With DFT (PBEsol), we obtain for YLi3As2 (space group P-3m1, trigonal) an elastic modulus C44 of 50.25 GPa, a Poisson's ratio (Voigt–Reuss–Hill average) of 0.171, an aggregate compressional wave velocity VP of 5.400 km/s, an aggregate shear-wave velocity VS of 3.403 km/s and a Debye temperature ΘD from the average sound velocity of 433.9 K.

With DFT (PBEsol), we obtain for YCaNa3Te4 (space group P-43m, cubic) an elastic modulus C44 of 5.67 GPa, a Poisson's ratio (Voigt–Reuss–Hill average) of 0.399, an aggregate compressional wave velocity VP of 3.200 km/s, an aggregate shear-wave velocity VS of 1.311 km/s and a Debye temperature ΘD from the average sound velocity of 132.1 K.

With DFT (PBEsol), we obtain for Al2Ru (space group Fm-3m, cubic) an elastic modulus C44 of 41.82 GPa, a Poisson's ratio (Voigt–Reuss–Hill average) of 0.358, an aggregate compressional wave velocity VP of 6.035 km/s, an aggregate shear-wave velocity VS of 2.837 km/s and a Debye temperature ΘD from the average sound velocity of 374.6 K. As measured, Al2Ru (orthorhombic TiSi2 type, Fddd) has a Debye temperature of 520 K (ceramic, from elastic constants, ultrasonic pulse echo).

With PET-MAD-S 1.6 (machine-learned potential), we obtain for AlK2F6 (space group P-3m1, trigonal) (P = 15 GPa) an elastic modulus C44 of 43.60 GPa, a Poisson's ratio (Voigt–Reuss–Hill average) of 0.337, an aggregate compressional wave velocity VP of 6.561 km/s, an aggregate shear-wave velocity VS of 3.253 km/s and a Debye temperature ΘD from the average sound velocity of 490.3 K.

With EAM (force field), we obtain for Ni4Ag5 (space group I4/mmm, tetragonal) an elastic modulus C44 of 56.54 GPa, a Poisson's ratio (Voigt–Reuss–Hill average) of 0.363, an aggregate compressional wave velocity VP of 3.865 km/s, an aggregate shear-wave velocity VS of 1.794 km/s and a Debye temperature ΘD from the average sound velocity of 245.8 K.

With PET-MAD-S 1.6 (machine-learned potential), we obtain for IrSi (space group P63/mmc, hexagonal) an elastic modulus C44 of 169.8 GPa, a Poisson's ratio (Voigt–Reuss–Hill average) of 0.323, an aggregate compressional wave velocity VP of 5.216 km/s, an aggregate shear-wave velocity VS of 2.666 km/s and a Debye temperature ΘD from the average sound velocity of 360.6 K.

With SevenNet-l3i5 (machine-learned potential), we obtain for Ag5MgP (space group P4/mmm, tetragonal) an elastic modulus C44 of 17.92 GPa, a Poisson's ratio (Voigt–Reuss–Hill average) of 0.390, an aggregate compressional wave velocity VP of 3.707 km/s, an aggregate shear-wave velocity VS of 1.577 km/s and a Debye temperature ΘD from the average sound velocity of 200.3 K.

With MACE-MPA-0 (machine-learned potential), we obtain for InGa3As3Sb (space group R3m) an elastic modulus C44 of 19.17 GPa, a Poisson's ratio (Voigt–Reuss–Hill average) of 0.310, a Vickers hardness predicted by an empirical model of 3.136 GPa, an aggregate compressional wave velocity VP of 3.808 km/s, an aggregate shear-wave velocity VS of 1.997 km/s and a Debye temperature ΘD from the average sound velocity of 222.4 K.

With SevenNet-l3i5 (machine-learned potential), we obtain for Sr9Te2SeC9 (space group P-62m, hexagonal) an elastic modulus C44 of 22.28 GPa, a Poisson's ratio (Voigt–Reuss–Hill average) of 0.317, an aggregate compressional wave velocity VP of 4.261 km/s, an aggregate shear-wave velocity VS of 2.205 km/s and a Debye temperature ΘD from the average sound velocity of 254.4 K.

With DFT (PBEsol), we obtain for CuScSe2 (space group R-3m, rhombohedral) an elastic modulus C44 of -0.59 GPa.

Calculations on AlCoTi (space group P-62m, hexagonal) with SevenNet-l3i5 (machine-learned potential) yield an elastic modulus C44 of 60.23 GPa, a Poisson's ratio (Voigt–Reuss–Hill average) of 0.402, an aggregate compressional wave velocity VP of 6.441 km/s, an aggregate shear-wave velocity VS of 2.608 km/s and a Debye temperature ΘD from the average sound velocity of 370.0 K.

Calculations on Ti4CuRh (space group P4/mmm) with SevenNet-0 (machine-learned potential) yield an elastic modulus C44 of 30.25 GPa, a Poisson's ratio (Voigt–Reuss–Hill average) of 0.407, an aggregate compressional wave velocity VP of 5.279 km/s, an aggregate shear-wave velocity VS of 2.086 km/s and a Debye temperature ΘD from the average sound velocity of 281.4 K.

With PET-OMat-S (machine-learned potential), we obtain for NiAg2Co2 (space group I4mm, tetragonal) an elastic modulus C44 of 58.88 GPa, a Poisson's ratio (Voigt–Reuss–Hill average) of 0.347, an aggregate compressional wave velocity VP of 4.463 km/s, an aggregate shear-wave velocity VS of 2.162 km/s and a Debye temperature ΘD from the average sound velocity of 303.1 K.

With PET-MAD-S 1.6 (machine-learned potential), we obtain for BiZnPd5 (space group P4/mmm, tetragonal) an elastic modulus C44 of 56.95 GPa, a Poisson's ratio (Voigt–Reuss–Hill average) of 0.356, an aggregate compressional wave velocity VP of 4.018 km/s, an aggregate shear-wave velocity VS of 1.902 km/s and a Debye temperature ΘD from the average sound velocity of 247.3 K.

Calculations on CoIrNb (space group P63/mmc, hexagonal) with SevenNet-l3i5 (machine-learned potential) yield an elastic modulus C44 of 11.80 GPa, a Poisson's ratio (Voigt–Reuss–Hill average) of 0.431, an aggregate compressional wave velocity VP of 4.819 km/s, an aggregate shear-wave velocity VS of 1.677 km/s and a Debye temperature ΘD from the average sound velocity of 233.7 K.

With MACE-MPA-0 (machine-learned potential), we obtain for CrVTiN3 (space group P3m1, trigonal) an elastic modulus C44 of 141.7 GPa, a Poisson's ratio (Voigt–Reuss–Hill average) of 0.306, an aggregate compressional wave velocity VP of 8.019 km/s, an aggregate shear-wave velocity VS of 4.236 km/s and a Debye temperature ΘD from the average sound velocity of 682.2 K.